At the DFT-PBEsol level, brucite Mg(OH)2 in P-3m1 shows a shear modulus of a randomly oriented polycrystal of 41.5 GPa, an E_iso of 99.7 GPa, an effective isotropic Poisson ratio of 0.202, a C11 of 165 GPa, a C12 of 47.3 GPa and a C13 of 13.7 GPa. Experimentally, it has a shear modulus of 33.4 GPa (Brillouin elastic constants), a C11 of 156.7 GPa (brucite, trigonal, single crystal, 300 K, Brillouin scattering), a C12 of 44.4 GPa (brucite (CdI2-type, trigonal), single crystal, 300 K, Brillouin spectroscopy) and a C13 of 12 GPa (brucite, trigonal, single crystal, 300 K, Brillouin scattering). According to HSE06+D3, orthorhombic CsLiSO4 in Pnma, no. 62 has a lattice parameter a of 8.507 angstrom, a b-axis length of 5.406 angstrom and a lattice constant c of 9.494 angstrom. In the lab, it shows a = 8.82, b = 5.456, c = 9.456 Å (diffraction, on the paper's own axes). At the r2SCAN0 level, hexagonal SrIn2As2 in P6_3/mmc, no. 194 shows an enthalpy of formation of -0.87 eV per atom. According to LAK, tetragonal Ni2B in I4/mcm, no. 140 has an enthalpy of formation of -0.18 eV per atom. Measurements on it find a formation enthalpy of -63.8 kJ/mol (tetragonal, 298 K). According to AM05, zircon-type GdVO4 (remark: in its own antiferromagnetic order) has a magnetic moment per atom of 0.00 μB per atom. At the SCAN level, spinel ZnSc2S4 shows a mean atomic volume of 20.5 Å3/atom. At the vdW-DF-cx level, tetragonal Ba2ZrS4 in I4/mmm, no. 139 shows a lattice parameter a of 4.934 angstrom and a lattice constant c of 15.639 angstrom. As measured, it has a = 4.854, c = 15.911 Å (single crystal, 100 K, single-crystal X-ray diffraction). At the HSE06 with spin-orbit coupling level, monoclinic RbPb2Cl5 in P2_1/c, no. 14 (geometry: r2SCAN-rVV10) shows a calculated E_g of 3.98 eV. In experiments on RbPb2Cl5 (P21/c), the band gap is 4.83 eV (monoclinic). According to LAK, monoclinic Pb4FeSb6S14 in P2_1/c, no. 14 (remark: it relaxed far from the starting structure) has an enthalpy of formation of -0.48 eV per atom. According to DFT (LDA), cubic elpasolite Cs2KMnF6 (remark: in the listed cell's axes, as a mean over any domains of the calculated I4/mmm structure) has a C11 of 93.7 GPa, a C12 of 26.8 GPa, a C13 of 26.8 GPa, a C33 of 93.7 GPa, a C44 of 16.0 GPa and a C66 of 16.0 GPa. According to BLYP, tetragonal KIO4 in I4_1/a, no. 88 has a lattice parameter a of 5.938 angstrom and a lattice constant c of 13.265 angstrom. In the lab, it shows a = 5.734, c = 12.655 Å (tetragonal). According to optB88-vdW, wurtzite CdSe in P6_3mc, no. 186 (remark: without LO-TO splitting) has a highest-frequency Γ mode without LO–TO splitting of 178 1/cm.